First-principles data

With GGA-PBEsol, we obtain for MgV2O5 (Cmcm) an E_f of -2.51 eV/atom. Calculations on In2GaAl2P5 (I-4m2) with AM05 (remark: doubtful: it includes the strain energy of another functional's geometry) yield an E_f of -0.36 eV/atom. Calculations on LaMgAg (I4/mmm) with r²SCAN yield a mean atomic volume of 26.3 Å³/atom. Calculations on AlB2-type MgB2 (P6/mmm) (-3% uniaxial strain along [11-20]) with TPSS yield an electronic density of states near the Fermi level (within about 0.2 eV) of 0.224 states/eV per atom and an average v_F of 8.389 10⁵ m/s. With r²SCAN, we obtain for FrCsPb2F6 (Fm-3m) a mean atomic volume of 22.7 Å³/atom. Calculations on Li4OBrI (I4mm) with MGGAC yield a reciprocal of the direction-averaged inverse hole effective mass of 2.409 m₀. With GFN1-xTB (tight binding), we obtain for pyrite-type RuO2 a mean atomic volume of 9.7 Å³/atom. In the lab, RuO2 (P42/mnm) shows a volume of 10.46 Å³/atom (diffraction). Calculations on KCa2InBr6 (R3) with PET-MAD-S 1.6 (machine-learned potential) yield an E_f of -2.04 eV/atom. With PET-OMat-S (machine-learned potential), we obtain for Sn3P4 (P-43m) a lowest optical phonon frequency at Γ (imaginary shown as negative) of 79.44 1/cm, an average lattice thermal conductivity at 300 K of 15.51 W/m-K and an isotropic average of the lattice thermal conductivity tensor at 300 K in the absence of isotopic disorder of 17.30 W/m-K. Calculations on CoPd3 (P4/mmm) (biaxial ε_∥ = -2%, (001) plane) with MEAM (force field) yield a ΔE vs. the undeformed cell of 9.630 meV/atom and a mean in-plane stress σ_∥ (positive = tensile) of -5.719 GPa. Calculations on Cs2KCuF6 double perovskite (biaxial ε_∥ = -0.8%, (111) plane) with HSE yield a lattice constant a of 9.001 Å, a crystal density of 4.394 g/cc, a mean nearest-neighbour distance of 2.226 Å, a minimum distance from Cs to its nearest neighbors of 3.185 Å, a maximum first-shell Cs–neighbour separation r_max of 3.236 Å and a strain along the (111) plane normal of 0.741 %. Experiment gives unstrained Cs2KCuF6 (Fm-3m) a = 8.894 Å (diffraction). With GW (G0W0@PBE), we obtain for hexagonal InGaO3 (P63/mmc) a theoretical band-gap energy of 2.90 eV. As measured, InGaO3 (β-Ga2O3 type, C2/m) has a band gap of 3.3 eV (approximate). Calculations on ScCo3B (Pm-3m) with r²SCAN (remark: without LO-TO splitting) yield a highest Γ-point phonon frequency of 685 1/cm. Calculations on CsSiS3 (P-1) with r2SCAN+D3(BJ) yield a theoretical E_g (direct) of 2.857 eV. Calculations on NaSrRhF6 (P312) with GGA-PBEsol yield a lowest optical phonon frequency at Γ (imaginary shown as negative) of 51.72 1/cm, an average electronic part of the relative permittivity of 2.401, a zero-frequency electronic refractive index (directional average) of 1.550 and a birefringence (n_e − n_o) of 0.000. With r²SCAN, we obtain for CuAl2-type Ta2Ni (I4/mcm) an E_f of -0.25 eV/atom. Calculations on Ca2Zn2SiGe (P-6m2) with r²SCAN yield a compression modulus of 59 GPa. Calculations on Sn3Si6C (Imm2) (biaxial ε_∥ = +2%, (001) plane) with r²SCAN yield a mean atomic volume of 22.3 Å³/atom. Calculations on rutile-type ZrO2 (biaxial ε_∥ = +2%, (001) plane) with MS-PBEl yield a mean atomic volume of 13.4 Å³/atom. Measurements on unstrained ZrO2 (P21/c) find a volume of 11.73 Å³/atom (298 K, diffraction). With vdW-DF3-opt2, we obtain for CsRb2NbSe3Te (Cm) (remark: doubtful: the cell and its end members may not have kept one structure) a mixing enthalpy with respect to R3m Rb3NbSe3Te and R3m Cs3NbSe3Te of 0.705 meV/atom. Calculations on TaNbRh2Pt2Zn2 (C222) with SevenNet-l3i5 (machine-learned potential) yield an E_f of -0.55 eV/atom. With r²SCAN, we obtain for CdNi2Ga (P4/mmm) (at the lattice parameters of MgNi2Ga) a theoretical band-gap energy of 0.00 eV. With PBEsol+SOC, we obtain for Au3Mn2 (I4/mmm) (remark: not the ground state) a magnetization M of 1.61 μB/atom. With rVV10, we obtain for ZrSnPtS6 (P3m1) (sheared by +0.75% between the [11-20] and [1-100] axes) (remark: without LO-TO splitting) a highest Γ-point phonon frequency of 339 1/cm. With r²SCAN, we obtain for SrAl2P2 (R-3m) a reciprocal of the direction-averaged inverse hole effective mass of 0.216 m₀. Calculations on NaCuC2 (P4/mmm) (biaxial ε_∥ = -2%, (110) plane) with r2SCAN+D4 (remark: doubtful) yield a static dielectric constant of 6.7. Calculations on BeZn3S2Te2 (Amm2) with PET-OMat-S+D3(BJ) (machine-learned potential) yield a mean atomic volume of 22.0 Å³/atom. With TASK, we obtain for K4IBrCl2F4 (Amm2) (remark: doubtful) a reciprocal of the direction-averaged inverse hole effective mass of 2.314 m₀. With HSE, we obtain for A15 Nb3Ir an electronic density of states near the Fermi level (within about 0.4 eV) of 0.501 states/eV per atom and a highest zone-center phonon frequency of the computed cell of 333.4 1/cm. Calculations on MnNi4 (I4/m) with WC yield an electronic density of states near the Fermi level (within about 0.4 eV) of 1.375 states/eV per atom, a spin polarization around the Fermi energy of -16.69 % and a maximum local spin moment of 3.033 Bohr magnetons. Experiment gives Ni0.8Mn0.2 (alloy) an ordered moment of 0.98 μB (for Mn, 96 K, in 20 kOe field, neutron diffuse scattering). Calculations on BeNa2SnS4 (I-4) with GGA-PBEsol yield a mean atomic volume of 22.1 Å³/atom. Calculations on HgZn4SeTe4 (Cm) (biaxial ε_∥ = -0.75%, (001) plane) with r²SCAN yield a lowest optical phonon frequency at Γ (imaginary shown as negative) of 24.95 1/cm.